DFT results

Al3AsSb2 (Imm2), (010) surface, 6.3 Å film
functional: GGA-PBEsol
electron affinity: 5.05 eV

Br2ClGe3I6Rb3 (Cm)
functional: PBE+D3(BJ)
conduction-band effective mass: 0.12 m0

Al2As2GaP (Pm), neutral P_i center, 24-site supercell, all Δμ = 0 relative to the elemental phases
functional: GGA-PBE
formation energy: 3.02 eV

PtSTe, 2D sheet
functional: GGA-PBE
valence band maximum below the vacuum level: 4.88 eV

Cd2GeLi4O8Si (Pm), neutral V_O center (site 4 of 6), supercell of 32 atoms
functional: GGA-PBEsol
average outward movement of the atoms coordinating the defect site: 0.091 angstrom
max. displacement of host atoms: 0.357 angstrom

HfZn2Zr (P4mm), (110)-oriented surface, film 8.7 angstroms in thickness
functional: GGA-PBE
vacuum work function: 3.81 eV

Ta3TiSi8 (C222), neutral H interstitial, 24-atom cell
functional: r2SCAN meta-GGA
density of electronic states g(E) within roughly 0.4 eV on either side of the Fermi level: 0.273 states/eV per atom

Ge2S3Se3Sn (P31m)
functional: PBE+D3(BJ)
calculated band gap E_g: 0.26 eV

HgIn2S4 (Fd-3m)
functional: r2SCAN meta-GGA
atomic volume: 23.4 Å³/atom
experimental value: volume 22.57 Å³/atom (diffraction)

MnCl3 (P3212), sheet, 2 layers
functional: HSE06 hybrid DFT
remark: not the ground state
calculated band gap E_g: 1.68 eV

4H-CdI2
functional: DFT-LDA
ΔH_f: -0.89 eV atom⁻¹
experimental value: CdI2 (hexagonal): formation enthalpy -203.3 kJ/mol (298 K)

LaPd5 (P6/mmm)
functional: RPBE
density of electronic states g(E) within roughly 0.4 eV on either side of the Fermi level: 0.698 states/eV per atom